First-principles data

Within r2SCAN, Si: the Si(001) surface with 1 B and 1 C added, structure d35f0c is found to have an energy relative to the starting structure of -0.50 eV.

Br|Ge1Si1|H with 24×10¹² electrons per cm² was studied in our DFT code (LDA, rigid bands), where its bandgap Stark shift equals 37 meV, its gate bias equals 1.24 V and its capacitance-equivalent thickness t_CET equals 1.39 nm.

Within r2SCAN+rVV10, the (001) facet of Ba2AuO2I (C2/m) (another cut) (remark: may be polar) is found to have a γ_surf of 0.7 J/m2.

Interstitial H in cubic Li3Bi (Fm-3m) was studied in the study of a defect (r2SCAN+rVV10, against HSE06's band edges), where its formation energy of the defect with the Fermi level at mid-gap, under growth conditions that favour it equals 1.31 eV.

Within PBE, the (100) surface of BaRhGe3 (I4mm) is found to have a γ_surf of 0.8 J/m2.

TlHf2ZrS6 (P-62m) was studied in r2SCAN, where its theoretical density equals 5.55 g/cm3, its energy relative to competing phases equals 20 meV/atom, its E_coh equals 5.44 eV/atom and its density of states at the Fermi level equals 0.33 per eV per atom.

Within r2SCAN, LaThAl6 (P-6m2) is found to have a theoretical density of 5.11 g/cm3, an energy relative to competing phases of -6 meV/atom, an E_coh of 4.40 eV/atom and a density of states at the Fermi level of 0.17 per eV per atom.

Within RPBE, the (101) surface of ScNiSn (Pnma) is found to have a RPBE adsorption energy of H of -0.65 eV, a RPBE adsorption energy of CH3 of 0.29 eV and a RPBE adsorption energy of H relative to that of CH3 of -0.94 eV.

Within r2SCAN+rVV10, ordered Na2Hg0.25Cd0.75Br4 (Pm) is found to have a formation energy of -1.4 eV/atom.

Within HSE06, HgCd2F6 (Immm) is found to have a theoretical E_g (direct) of 4.05 eV.

LaCuAs2 (P4/nmm) was studied in r2SCAN, where its theoretical density equals 7.00 g/cm3, its energy relative to competing phases equals 6 meV/atom, its E_coh equals 4.38 eV/atom and its density of states at the Fermi level equals 0.23 per eV per atom.

Eu2OF2 (P-3m1) was studied in r2SCAN, where its mean atomic volume equals 16 Å³ per atom.

Within PBEsol interface lineup with HSE06 bulk band edges including spin-orbit coupling, Zr3Si5 on Si, Sc first, 1/3 Ga in plane 2, doped to 3 × 10²⁰ cm⁻³ is found to have an electron injection barrier of 0.608 eV.

Within HSE06, LaLuTe3 (Fddd) is found to have a theoretical E_g (direct) of 1.26 eV.

Within Quantum ESPRESSO (PBE, equivalent core), a surface of H3CO–Si–Si(O)–CH3 dimers at a strain of +1% is found to have a Si 2p core-level shift of the left atom of 0.68 eV and a ΔBE(Si 2p, right atom) of 0.59 eV.

CaNiSi2 (Cmcm) was studied in r2SCAN, where its theoretical density equals 3.86 g/cm3, its energy relative to competing phases equals -12 meV/atom, its E_coh equals 4.63 eV/atom and its density of states at the Fermi level equals 0.39 per eV per atom.

Within HSE06+D3, PtSbP (Pbca) is found to have a magnetization M of 0.0 μ_B/atom.

sulvanite-type copper niobium selenide was studied in r2SCAN+rVV10, where its theoretical density equals 5.63 g/cm3, its energy relative to competing phases equals -72 meV/atom and its E_coh equals 4.32 eV/atom.

Within PBE, LaRe4Al8 (I4/mmm) is found to have a formation energy of -0.3 eV/atom.

Pb3ZnGe5O14 (C2) was studied in PBEsol, where its formation energy equals -1.6 eV/atom.

LaPrMg4 (P4/nmm) was studied in r2SCAN, where its theoretical density equals 3.78 g/cm3, its energy relative to competing phases equals 17 meV/atom and its density of states at the Fermi level equals 0.59 per eV per atom.

Within r2SCAN, AcAl3C3 (Pm-3n) is found to have a formation energy of -0.2 eV/atom.

Within r2SCAN+rVV10, LiOH (P-3m1) is found to have a mean atomic volume of 9 Å³ per atom. In the lab, LiOH (P4/nmm) shows a volume of 9.08 Å³/atom (diffraction).

The (001) facet of PdPtSi (C2/m) was studied in PET-MAD, on a structure that it relaxed and DFT didn't, where its oxygen adatom adsorption energy E_ad predicted by an ML potential on its own relaxed structure equals 0.50 eV, its MLIP adsorption energy of CO (MLIP-relaxed structure) equals -1.01 eV and its oxygen adsorption energy minus CO adsorption energy, relaxed and evaluated with a machine-learning interatomic potential equals 1.51 eV.